DFT results

Q: What does PBEsol give for Zn$_5$S$_3$Se$_2$ (#119)?
A: The V/N is 20.4 Å3/atom.

Q: What does PBEsol give for Ni$_4$ZnCuAl$_2$ intermetallic (#65)?
A: The V/N is 11.4 Å3/atom.

Q: What does PET-OMAD-S (machine-learned potential) give for Ag$_2$AlBSe$_4$ (#82)?
A: The V/N is 21.3 Å3/atom.

Experiment gives PdGa5 (I4/mcm) a volume of 17.33 Å³/atom (diffraction).
Q: What does r²SCAN give for PdGa$_5$ intermetallic (#189)?
A: The V/N is 16.6 Å3/atom.

Task: estimate the SevenNet-l3i5+D3(BJ) (machine-learned potential) result for AsOF (#2).
Answer: V/N 15.8 Å3/atom

Task: estimate the BEEF-vdW result for WMo$_2$STe$_3$Se$_2$ (#8) (biaxially strained by +1.5% in the (001) plane).
Answer: V/N 25.3 Å3/atom

Q: What does r²SCAN give for SrZn2Ga3 (P6/mmm)?
A: The V/N is 19.5 Å3/atom.

Task: estimate the r²SCAN+D3(BJ) result for MgCdZn5S7 (R3m).
Answer: V/N 20.4 Å3/atom

Q: What does r²SCAN+D3(BJ) give for SbTeBr (P21/m)?
A: The V/N is 34.0 Å3/atom.

Task: estimate the PBEsol result for AlB$_3$N$_4$ (#115) (under an applied pressure of 3 GPa).
Answer: V/N 6.8 Å3/atom

Task: estimate the r²SCAN result for palladium silver gold oxide (Pd$_3$Ag$_2$AuO$_6$) (#10).
Answer: V/N 13.7 Å3/atom

Q: What does LDA give for MoAl intermetallic (#51)?
A: The V/N is 14.6 Å3/atom.

When BaAl2Ge2 (I4/mmm) is measured, the volume is 23.56 Å³/atom (diffraction).
Q: What does BEEF-vdW give for barium aluminum germanide (BaAl$_2$Ge$_2$) (#69) (remark: doubtful: it relaxed to a cell whose proportions differ from the given one's by over 8%)?
A: The V/N is 24.1 Å3/atom.

Q: What does OFR2 give for copper gallium aluminum sulfide (Cu$_2$GaAlS$_4$) (#121)?
A: The V/N is 18.2 Å3/atom.

Q: What does PET-MAD-S 1.6+D3(BJ) (machine-learned potential) give for AuCu$_2$PSe$_4$ (#121)?
A: The V/N is 21.2 Å3/atom.

Task: estimate the PBEsol result for SnSbO$_2$I (#107).
Answer: V/N 20.1 Å3/atom

Task: estimate the PBEsol result for CaMgAsH (#129).
Answer: V/N 17.8 Å3/atom

Task: estimate the HSE06 result for Ta2NiAl3 (P63/mmc) (at 10 GPa).
Answer: V/N 13.9 Å3/atom

Q: What does HSE06 give for CsNa$_2$Bi intermetallic (#59) (under an applied pressure of 6 GPa)?
A: The V/N is 27.7 Å3/atom.

Q: What does LDA give for CdSiPBi (#24) (uniaxial [010] strain of +2.4%)?
A: The V/N is 25.9 Å3/atom.

In experiments on unstrained CdSe (P63mc), the volume is 28.05 Å³/atom (diffraction).
Q: What does PBEsol give for zinc-blende cadmium selenide (#216) (biaxially strained by -1.5% in the (111) plane)?
A: The V/N is 27.7 Å3/atom.

Measurements on unstrained Bi2Se2Te (R-3m) find a volume of 29.43 Å³/atom (diffraction).
Q: What does r²SCAN+D3(BJ) give for skippenite (Bi$_2$Se$_2$Te) (#166) (biaxially strained by +1.5% in the (0001) plane)?
A: The V/N is 31.2 Å3/atom.

Q: What does WC give for BeCaSSe (P3m1)?
A: The V/N is 22.6 Å3/atom.

Q: What does optB86b-vdW give for CdY$_2$Ag intermetallic (#123) (biaxially strained by +2.4% in the (001) plane)?
A: The V/N is 24.9 Å3/atom.

In the lab, unstrained Ca3SiO (Pnma) shows a volume of 20.98 Å³/atom (diffraction).
Q: What does r²SCAN+D4 give for Ca3SiO (Imma) (-2.4% uniaxial strain along [010])?
A: The V/N is 20.3 Å3/atom.

Q: What does PET-OMAD-S+D3(BJ) (machine-learned potential) give for Ga$_8$PAs$_5$Sb$_2$ (#160)?
A: The V/N is 23.0 Å3/atom.

Task: estimate the PET-MAD-S 1.6 (machine-learned potential) result for Pd2InF8 (C2/m) (-0.5% uniaxial strain along [010]).
Answer: V/N 13.6 Å3/atom

Q: What does PET-OMat-S (machine-learned potential) give for AlB$_7$N$_8$ (#156) (biaxially strained by -1% in the (0001) plane)?
A: The V/N is 6.4 Å3/atom.

Task: estimate the PBEsol+D3 result for LiCa$_2$PO (#123).
Answer: V/N 16.6 Å3/atom

Q: What does r²SCAN give for silver cobalt selenide (AgCoSe$_2$) (#12)?
A: The V/N is 20.1 Å3/atom.

Q: What does LDA give for lanthanum indium telluride (LaInTe$_2$) (#160)?
A: The V/N is 35.0 Å3/atom.

Q: What does r²SCAN give for yttrium silver germanide (YAg$_3$Ge) (#99)?
A: The V/N is 20.5 Å3/atom.